According to DFT (r2SCAN), hexagonal WCoGe (P-62m) (spin polarization neglected) has a DOS near E<sub>F</sub> (about ±0.4 eV) of 1.037 states/eV per atom.

At the DFT-PBE level, tetragonal ordered Sn<sub>0.25</sub>Si<sub>0.75</sub> (P-4m2) (at the lattice parameters of GeSi<sub>3</sub>) (remark: doubtful: the gap is so narrow that the bands may be crossed or inverted) shows a theoretical E<sub>g</sub>^dir of 0.453 eV.

According to MACE-MPA-0 (machine-learned potential), tetragonal La<sub>2</sub>NiLiSb<sub>4</sub> (P-4m2) (biaxially strained by -1% in the (100) plane) has a volume per atom of 25.1 A^3/atom.

At the DFT-PBEsol level, AlB2-type tantalum diboride (biaxially strained by -0.75% in the (0001) plane) shows a DOS near E<sub>F</sub> (about ±0.2 eV) of 0.321 states/eV per atom, a ⟨v<sub>F</sub>⟩ of 8.998 10⁵ m/s, an E<sub>strain</sub> of 1.804 meV/atom and a half-trace of the in-plane stress tensor (compression negative) of -4.487 GPa.

According to DFT-PBE, tetragonal ordered SnS<sub>0.25</sub>Se<sub>0.75</sub> (P4/mmm) has a min. optical phonon freq. at Γ (imag. as negative) of -70.70 cm-1.

At the PET-OMat-S (machine-learned potential) level, tetragonal NaSr<sub>2</sub>SiI (P4mm) (-2% axial strain in the [001] direction) shows a min. optical phonon freq. at Γ (imag. as negative) of 40.17 cm-1.

At the DFT-PBE level, tetragonal Cs<sub>2</sub>PbSnI<sub>6</sub> (P4/mmm) shows a harmonic mean of the directional hole effective masses of 0.098 mₑ.

According to DFT-PBEsol, hexagonal NiPt (P-6m2) (+3.6% axial strain in the [0001] direction) has an a of 2.656 angstrom, a unit cell dimension c of 4.336 angstrom, a mass per unit volume of 15.91 g cm⁻³, an average distance from each atom to its closest neighbor of 2.655 angstrom, a minimum distance from Pt to its nearest neighbors of 2.655 angstrom and a distance from platinum to the furthest atom in its first coordination sphere of 2.656 angstrom.

According to GW (G0W0 from PBE), antifluorite dilithium telluride (under an applied pressure of 1.5 GPa) has a theoretical band gap of 3.67 eV.

At the hybrid DFT (HSE06) level, TaVO5 (P21/m) shows a theoretical band gap of 2.94 eV.

According to rev-vdW-DF2, zinc-blende stannous sulfide has a volume per atom of 34.0 A^3/atom. Experimentally, SnS (Pnma) has a volume of 24.19 Å³/atom (diffraction).

At the rSCAN level, Na2GeS3 (Cmc21) shows a theoretical E<sub>g</sub>^dir of 2.981 eV.

According to SCAN, rhombohedral SnSb<sub>2</sub>Se<sub>2</sub>Te<sub>2</sub> (R-3m) (biaxially strained by +0.8% in the (0001) plane) has a DOS near E<sub>F</sub> (about ±0.2 eV) of 0.303 states/eV per atom.

At the PBE+U level, monoclinic CoOsO<sub>4</sub> (C2/m) shows a ΔE<sub>f</sub> of -1.42 eV per atom.

At the DFT (r2SCAN) level, trigonal Ni<sub>4</sub>Bi<sub>3</sub>Sb (P-3m1) (P-3m1 ordering, 25% unlike pairs) (remark: doubtful: it includes the strain energy of another functional's geometry) shows a ΔE relative to the P-6m2 configuration of 0.312 meV/atom.

According to DFT-PBE, monoclinic YAl<sub>2</sub>N<sub>3</sub> (Cm) has an average nearest-neighbor distance at the 4-coordinate Y site of 2.221 angstrom.

According to AM05, monoclinic CdHgZn<sub>2</sub>S<sub>4</sub> (Cm) (biaxially strained by -3% in the (100) plane) has a theoretical E<sub>g</sub>^dir of 0.936 eV.

According to PET-MAD-S 1.6 (machine-learned potential), tetragonal HfTaPtZn (P4mm) has a stiffness matrix element C11 of 134.1 GPa, a stiffness matrix element C12 of 210.0 GPa, a stiffness matrix element C13 of 140.4 GPa, a stiffness matrix element C33 of 208.8 GPa and a stiffness matrix element C44 of 35.73 GPa.

At the WC level, rhombohedral Mg<sub>2</sub>SnGeO<sub>6</sub> (R3) (under an applied pressure of 4 GPa) shows a theoretical E<sub>g</sub>^dir of 3.462 eV.

At the DFT-PBE level, hexagonal HfWN<sub>2</sub> (P-6m2) (-0.8% axial strain in the [0001] direction) (remark: without LO-TO splitting) shows a highest optical phonon frequency at Γ of 581 cm-1.

At the MACE-MPA-0 (machine-learned potential) level, trigonal BaMg<sub>2</sub>Bi<sub>2</sub> (P-3m1) shows a volume per atom of 34.6 A^3/atom. As measured, it has a volume of 33.63 Å³/atom (diffraction).

At the DFT (LDA) level, beta-NiGa shows a volume per atom of 11.6 A^3/atom. As measured, it has a volume of 12.02 Å³/atom (diffraction).

At the GFN1-xTB (tight binding) level, rhombohedral Ga<sub>6</sub>AlP<sub>2</sub>As<sub>5</sub> (R3m) (-2% axial strain in the [0001] direction) shows an E<sub>strain</sub> of 2.903 meV/atom and a uniaxial stress σ (positive in tension) of -2.031 GPa.

According to SCAN, tetragonal Sr<sub>2</sub>TiPbO<sub>6</sub> (P4/mmm) (remark: doubtful: it includes the strain energy of another functional's geometry) has a ΔE<sub>f</sub> of -2.64 eV per atom.